Calculated properties

1. MgZn3Se2Te2 (Pm): PET-OMat-S (machine-learned potential) volume 27.5 Å³/atom
2. ZrCu₂Ge₂ (I4/mmm): OFR2 calculated electronic band gap 0.00 eV
3. orthorhombic perovskite MgGeO₃: r2SCAN+rVV10 calculated electronic band gap 3.99 eV; vs experiment: MgGeO3 (Pbca): optical gap = 5.68 eV (polycrystal, 295 K, diffuse reflectance)
4. Ni2Cu3 (P-3m1): MACE-MPA-0 (machine-learned potential) (remark: without LO-TO splitting) highest optical phonon frequency at Γ 271 cm⁻¹
5. CrSn4 (Im-3m), on the lattice of CrAl4: LDA net magnetization 0.32 Bohr magnetons per atom
6. TiAl₂Si (Cmcm): HSE06 formation enthalpy -0.30 eV/atom
7. MoCo (Pmma): HSEsol calculated electronic band gap 0.00 eV
8. Zr₃Pd₄P₄ (I4̄2m): PBEsol wavenumber of the lowest-lying optical phonon at the Brillouin zone centre (negative if imaginary) -47.58 cm⁻¹
9. Zn₂HfSnO₆ (R3): MACE-MPA-0 (machine-learned potential) formation enthalpy -2.18 eV/atom
10. MgZnTe₂ (P4̄m2), (001) in-plane biaxial strain of -1.5%: r2SCAN+D4 strain energy 2.345 meV per atom, mean in-plane normal stress in the tension-positive convention -0.829 GPa
11. h-BN, shear strain of +3% between the [112̄0] and [11̄00] directions: rVV10 wavenumber of the lowest-lying optical phonon at the Brillouin zone centre (negative if imaginary) 48.01 cm⁻¹
12. Hg3ZnTe4 (Pm), -2.4% uniaxial strain along [100]: PBEsol volume 32.4 Å³/atom
13. Mg₂RhAl₃ (R3̄m): SevenNet-l3i5 (machine-learned potential) polycrystalline shear modulus in the Voigt-Reuss-Hill approximation 36.44 GPa, E_Hill 96.58 GPa, c11 126.1 GPa, c12 62.21 GPa, c13 72.25 GPa, c33 176.8 GPa
14. BiAsSe₃ (R3m), at a pressure of 2 GPa: rVV10 wavenumber of the lowest-lying optical phonon at the Brillouin zone centre (negative if imaginary) 46.25 cm⁻¹
15. MgGeS₂ (R3̄m): HSE06 calculated lowest direct bandgap 1.908 eV
16. In₃GaP₂As₂ (Amm2): GW (G0W0@HSE06) calculated lowest direct bandgap 0.976 eV